Calculated properties

Cd7ZnS7Se (R3m) was studied in hybrid DFT (HSE06), where its calculated band-gap energy equals 2.11 eV.
CoPbF₄ (C2/m, no. 12) was studied in hybrid DFT (HSE06) (remark: doubtful: it includes the strain energy of another functional's geometry), where its formation enthalpy equals -2.41 eV per atom.
Within hybrid DFT (HSE06), Ag₂Rh₂Ca₃SrN₂ (Fmmm, no. 69) is found to have a bulk modulus B_0 of 74 GPa.
Within DFT (PBEsol), Al₄CuScGe₂ (R3̄m, no. 166) is found to have a formation enthalpy of -0.32 eV per atom.
MgScAu4Zn2 (R-3m) (R-3m order with 50% unlike pairs) was studied in DFT (LDA) (remark: doubtful: it includes the strain energy of another functional's geometry), where its formation enthalpy equals -0.50 eV per atom.
Within PBEsol+SOC, CuCrO2 (P63/mmc) (-1.5% biaxial strain in the (0001) plane) is found to have a highest spin moment of any atom of 2.798 Bohr magnetons and a largest orbital moment magnitude on any atom of 0.028 Bohr magnetons. As measured, unstrained CuCrO2 (R-3m) has an ordered moment of 2.8 μB (single crystal, for Cr, 5 K, neutron diffraction).
Within hybrid DFT (HSE06), In₄Cu₆AgAu (P3m1, no. 156) is found to have a calculated band-gap energy of 0.00 eV.
Within DFT (r2SCAN), IrErSi₃ (I4mm, no. 107) (-0.8% strain applied along the [001] axis) is found to have a density of states N(E) averaged over approximately E_F ± 0.2 eV of 1.105 states/eV per atom, a spin polarization near the Fermi level of -78.93 %, a highest spin moment of any atom of 2.568 Bohr magnetons, an E(ε) − E(0) of 0.650 meV/atom and a stress along the uniaxial loading direction (positive for tension) of -1.473 GPa.